Calculated properties

We ran GGA-PBEsol on CdSO4 [No. 82] and found that its calculated lowest direct bandgap is 4.107 eV.
We ran HSE06 hybrid DFT on GeBiSbS4 [No. 160] and found that its calculated lowest direct bandgap is 0.376 eV.
When willemite-II Si3N4 [I-43d] is calculated with PW91, the calculated lowest direct bandgap is 4.231 eV. Experimentally, Si3N4 (γ, spinel, Fd-3m) has a band gap of 5.05 eV (direct).
When YAlN2 [P-6m2] is calculated with GW (G0W0 from PBE), the calculated lowest direct bandgap is 1.387 eV.
When ScZnInC2 [P-4m2] is calculated with GGA-PBE, the calculated lowest direct bandgap is 0.352 eV.
When ordered Hg0.25Zn0.75S0.5Se0.5 [No. 8] is calculated with HSE06@PBE, the calculated lowest direct bandgap is 1.398 eV.
When ordered Sc0.8Al0.2N [No. 71] is calculated with HSE03, the calculated lowest direct bandgap is 1.643 eV.
We ran HSE06@PBE on a 2D sheet of CaH2O2 (-1.5% in-plane biaxial strain) and found that its calculated lowest direct bandgap is 5.370 eV.
We ran GGA-PBE on Ca4IBr7 [Cm] and found that its calculated lowest direct bandgap is 3.966 eV.
When Y2ScBN4 [No. 10] is calculated with r2SCAN meta-GGA, the calculated lowest direct bandgap is 0.732 eV.
We ran PBE0@PBE on ordered Mg0.5Zn0.5O [No. 12] and found that its calculated lowest direct bandgap is 5.086 eV. When Mg0.5Zn0.5O (alloy, P63mc) is measured, the band gap is 4.5 eV (film).
We ran GGA-PBE on Li2NbBiO6 [R3] and found that its calculated lowest direct bandgap is 1.680 eV.
When ordered MgS0.5Se0.5 [No. 156] (ε_[0001] = +2%, uniaxial) is calculated with DFT-LDA, the calculated lowest direct bandgap is 2.496 eV.
When HfZrTiSiO8 [No. 119] is calculated with HSE03, the calculated lowest direct bandgap is 5.090 eV.
We ran HSEsol on wurtzite GaN [No. 186] and found that its calculated lowest direct bandgap is 3.186 eV. When it is measured, the band gap is 3.4 eV (wurtzite, at Γ).
When Sr4GeSeTe4 [No. 160] is calculated with GGA-PBEsol, the calculated lowest direct bandgap is 0.946 eV.